Within r²SCAN+D3(BJ), ordered In0.5Ga0.5N (space group Cm, #8) (-4.5% strain along [001], no Poisson relaxation) is found to have a calculated Eg of 1.00 eV. Experiment gives In0.5Ga0.5N (alloy, wurtzite, P63mc) a band gap of 1.75 eV (film, 295 K, optical absorption).
intermetallic LiCd3 (space group P63/mmc, #194) was studied in optB86b-vdW, where its calculated Eg equals 0.00 eV.
AlAuClP (space group R3m, #160) was studied in r²SCAN+D3(BJ), where its calculated Eg equals 0.00 eV.
Within DFT-PBEsol, Ir6MoSi6 (space group P6/mmm) is found to have a calculated Eg of 0.00 eV.